CAM-B3LYP gives orthorhombic In3AlAs2Sb2 [Cmm2] (+0.5% strain applied along the [010] axis) a computed band gap of 2.75 eV.

vdW-DF-C09 predicts that tetragonal ruthenium(VIII) oxide [I-42m] (pressure: 6 GPa) has a lowest optical phonon at the zone centre (negative if imaginary) of 170.6 cm⁻¹.

GGA-PBEsol predicts that hexagonal YAg [P63/mmc] (remark: without LO-TO splitting) has a highest zone-center phonon frequency of 143 cm⁻¹.

PET-MAD-S 1.6 (machine-learned potential) predicts that tetragonal BaLa2ZnTe5 [I4/mcm] has a shear modulus (Hill average) of 20.07 GPa, a Young's modulus (Hill average) of 51.59 GPa, an elastic constant C11 of 63.32 GPa, an elastic constant C12 of 27.03 GPa, an elastic constant C13 of 27.37 GPa and an elastic constant C33 of 70.46 GPa.

GGA-PBEsol gives tetragonal Li2GeN2 [I4/mmm] a volume of 14.3 Å³ per atom.

When unstrained Al4C3 (R-3m) is measured, the band gap is 2.0 eV (approximate value). HSE predicts that rhombohedral aluminium carbide ((10-10)-plane biaxial strain: -1%) has a computed band gap of 2.07 eV.

rVV10 gives TiGeS2Se2 [C2/m] (on the lattice of SiGeS2Se2) a density of states within about 0.2 eV of the Fermi level of 0.273 states/eV per atom.

HSEsol+SOC predicts that hexagonal WHfMo2S8 [P-6m2] (keeping the WTiMo2S8 lattice) has a computed band gap of 0.00 eV.

HSE gives Rb2NaBaF6 [Fm-3m] a computed band gap of 0.00 eV.

r2SCAN+D3(BJ) predicts that trigonal TiPtS2Se2 [P3m1] has a volume of 20.6 Å³ per atom.

GGA-PBEsol gives tetragonal ScGa4N5 [I-4m2] a mean electron effective mass of 0.21 electron masses.

r²SCAN predicts that trigonal Sc2AlF9 [P-3m1] ((0001)-plane biaxial strain: -0.8%) has a computed band gap of 7.17 eV.

GGA-PBEsol gives orthorhombic TaNi2 [Cmmm] a density of states within about 0.4 eV of the Fermi level of 1.136 states/eV per atom and a highest zone-centre vibration of the computed cell of 245.2 cm⁻¹.

PET-OMat-S (machine-learned potential) gives hexagonal Fe3GaSi2 [P6/mmm] ((0001)-plane biaxial strain: -0.8%) a volume of 13.3 Å³ per atom.

Experimentally, TaNO (P21/c) has a smallest direct gap of 2.67 eV (powder, optical). B1WC predicts that β-TaNO [P21/c] has a computed smallest direct gap of 3.321 eV.

HSE gives rhombohedral YZnPO [R-3m] a computed smallest direct gap of 2.080 eV.